First-principles data

* Hg3STe2 (Imm2): DFT (r2SCAN) (remark: without LO-TO splitting) highest zone-center phonon frequency 238 cm-1
* MgPb2SnSe2S2 (P2/m): SCAN formation energy -0.73 eV/atom
* BaLa2Pt3Sn3 (R32): PET-MAD-S 1.6 (machine-learned potential) highest zone-centre vibration of the computed cell 180.2 cm⁻¹
* ScZrNi4Ga2 (P-6m2): DFT (PBEsol) elastic constant C33 218.6 GPa, elastic constant C44 52.54 GPa, Poisson's ratio (Hill average) 0.329, longitudinal speed of sound in a polycrystal 5.505 km/s, transverse speed of sound in a polycrystal 2.778 km/s, elastic Debye temperature 384.0 K
* 2H delafossite cuprous aluminate, under uniaxial strain of -1.5% in the [1-100] direction: DFT (LDA) volume 9.6 Å³/atom; vs lab value: unstrained CuAlO2 (P63/mmc): volume = 9.99 Å³/atom (diffraction)
* Na2MoO2S2 (C2/c): SevenNet-l3i5 (machine-learned potential) volume 22.6 Å³/atom
* Ta5Rh (P4/mmm), (001)-plane biaxial strain: +1%: DFT (r2SCAN) lattice constant a 3.290 Å, lattice constant c 9.649 Å, density 16.02 g/cm³, mean distance to the nearest neighbour 2.820 Å, shortest distance from Ta to its first shell of neighbours 2.796 Å, longest distance from Ta to its first shell of neighbours 3.290 Å
* Si7Sn (I-42m): PET-OMat-S (machine-learned potential) mean lattice thermal conductivity at 300 K 36.66 W/(m K), lattice thermal conductivity across the c axis at 300 K 39.05 W/(m K), lattice thermal conductivity along the c axis at 300 K 31.89 W/(m K), mean lattice thermal conductivity at 300 K with a single isotope of each element 39.78 W/(m K)
* LiMgSeI (R3m): PET-OMat-S (machine-learned potential) elastic constant C44 7.16 GPa, Poisson's ratio (Hill average) 0.343, longitudinal speed of sound in a polycrystal 3.489 km/s, transverse speed of sound in a polycrystal 1.708 km/s, elastic Debye temperature 184.9 K
* delafossite silver gallium oxide (R-3m), under uniaxial strain of -1% in the [11-20] direction: mTASK calculated band gap 1.52 eV; vs lab value: unstrained AgGaO2 (3-layer polytype, R-3m): band gap = 2.5 eV (powder, diffuse reflectance)
* TaW4Ru (P-3m1): DFT (PBEsol) density of states within about 0.2 eV of the Fermi level 0.778 states/eV per atom, shear modulus (Hill average) 130.6 GPa, Young's modulus (Hill average) 342.7 GPa, elastic constant C11 469.8 GPa, elastic constant C12 213.6 GPa, elastic constant C13 218.1 GPa
* TiSn3C4 (P3m1): DFT (PBEsol) (remark: doubtful) mean lattice thermal conductivity at 300 K 76.50 W/(m K), lattice thermal conductivity along the c axis at 300 K 43.14 W/(m K), mean lattice thermal conductivity at 300 K with a single isotope of each element 103.5 W/(m K)
* Sc3Pd2Al3Si (P-62m): DFT (LDA) density of states within about 0.2 eV of the Fermi level 0.434 states/eV per atom
* Y2HfNbSi2 (P-4m2), same cell size and shape as Y2TaNbSi2: DFT (r2SCAN) mean distance to the nearest neighbour 2.832 Å, mean distance from the Hf site to its 8 nearest neighbours 2.806 Å
* PdPtSn2S8 (P-1), ε_biax = +3.6% in the (100) plane, all other strains zero: r²SCAN0 calculated band gap 1.76 eV
* Al4SiC4 (P63mc), (0001)-plane biaxial strain: -0.75%: hybrid DFT (HSE06) calculated band gap 1.92 eV; vs lab value: unstrained Al4SiC4 (hexagonal wurtzite-type Al4SiC4, P63mc): band gap = 2.5 eV (phase modulated spectroscopic ellipsometry)
* Mn2Fe2HfZrSi4 (C222), shear strain of +5.4% between the [010] and [001] directions: DFT (r2SCAN) lowest optical phonon at the zone centre (negative if imaginary) 105.2 cm⁻¹
* vacancy-ordered double perovskite cesium hafnium bromide, same cell size and shape as Cs2HfCl6: hybrid DFT (HSE06) calculated band gap 4.36 eV
* Be2CuInS4 (I-42m): DFT (r2SCAN) volume 17.6 Å³/atom
* MgAg2SiS4 (I-42m): SevenNet-l3i5 (machine-learned potential) volume 22.2 Å³/atom
* Cu2HOCl (P4mm): HSE06+D3(BJ) calculated smallest direct gap 2.344 eV, hole mass (harmonic mean over directions) 2.878 m_e
* Hf2RuZn (Fm-3m): DFT (PBEsol) bulk modulus 164 GPa
* Mg2ZnIn (Cmmm): PET-OMat-S (machine-learned potential) bulk modulus 41 GPa
* AgGa3As2Te2 (P-4m2): hybrid DFT (HSE06) lowest optical phonon at the zone centre (negative if imaginary) 31.23 cm⁻¹